Calculated properties

- rhombohedral bismuth iron oxide: RPBE maximum local spin moment 3.800 μB [experiment: ordered moment 3.8 μB (for Fe, approximate)]
- Ga<sub>4</sub>Te<sub>2</sub>SeS, two-dimensional (2D) nanosheet: PBEsol (remark: doubtful) electron affinity χ 4.1 eV
- SnO2 (P3221): LAK calculated band gap 2.4 eV [experiment: SnO2 (P42/mnm): band gap 3.5 eV (approximate)]
- diiron trioxide (Fe<sub>2</sub>O<sub>3</sub>) (R-3c), (0001) slab, d<sub>slab</sub> = 8.9 Å: PBE surface formation energy 1.1 J/m2 [experiment: Fe2O3 (haematite, R-3c): mean surface energy 1.357 J/m² (surface free energy in vacuo)]
- Bi<sub>6</sub>TeS<sub>5</sub>Se<sub>3</sub>, two-dimensional (2D) nanosheet: HSE06 calculated band gap 1.5 eV
- Nb<sub>3</sub>Sb (P4<sub>2</sub>/mmc), -2.4% biaxial strain in the (001) plane: r2SCAN DOS near E<sub>F</sub> (about ±0.4 eV) 0.492 states/eV per atom
- PdPtTe<sub>2</sub> (R3m): PBE cell volume per atom 24 Å³/atom
- Au2InGa2 (P63/mmc): r2SCAN DOS near E<sub>F</sub> (about ±0.2 eV) 0.342 states/eV per atom
- Cu<sub>2</sub>Al<sub>3</sub>(10-10) surface (P-3m1), d<sub>slab</sub> = 7.2 Å: PBEsol DOS near E<sub>F</sub> (about ±0.2 eV) 0.398 states/eV per atom
- CdHg<sub>3</sub>Se<sub>2</sub>Te<sub>2</sub> (Cmm2): MACE-MPA-0 (machine-learned potential) cell volume per atom 34 Å³/atom
- GeSn2N4 (Pm), Al substituting for Sn (site 1 of 4), 25% Al: rSCAN (remark: doubtful: the moment doesn't fit the electron count, so bands are partly filled on this k-mesh) total spin moment per cell 0.716 μB, maximum local spin moment 0.238 μB
- Ge<sub>2</sub>Bi<sub>2</sub>S<sub>5</sub> (Cm): r2SCAN cell volume per atom 25 Å³/atom
- caesium triiodide (CsI<sub>3</sub>) (Pnma): r2SCAN unit cell dimension a 11.14 Å, cell parameter along the b axis 6.973 Å, c-axis lattice parameter 10.30 Å, ρ<sub>calc</sub> 4.265 g cm⁻³, mean nearest-neighbour distance 3.158 Å, separation of the closest pair of atoms 2.886 Å [experiment: a = 11.09, b = 6.86, c = 9.98 Å (diffraction, on the paper's own axes), density 4.47 g/cm³ (orthorhombic, 298 K)]
- α-gadolinium metaborate: PBEsol maximum local spin moment 6.796 μB
- GaSc<sub>2</sub>InO<sub>6</sub> (R3): optB88-vdW hole eff. mass (directional harmonic avg.) 3.149 m0, enthalpy of mixing ΔH<sub>mix</sub> from the R3 end members GaIn<sub>3</sub>O<sub>6</sub> and GaSc<sub>3</sub>O<sub>6</sub> 12.69 meV atom⁻¹
- rhombohedral lanthanum oxide fluoride: r2SCAN cell volume per atom 16 Å³/atom [experiment: volume 15.96 Å³/atom (diffraction)]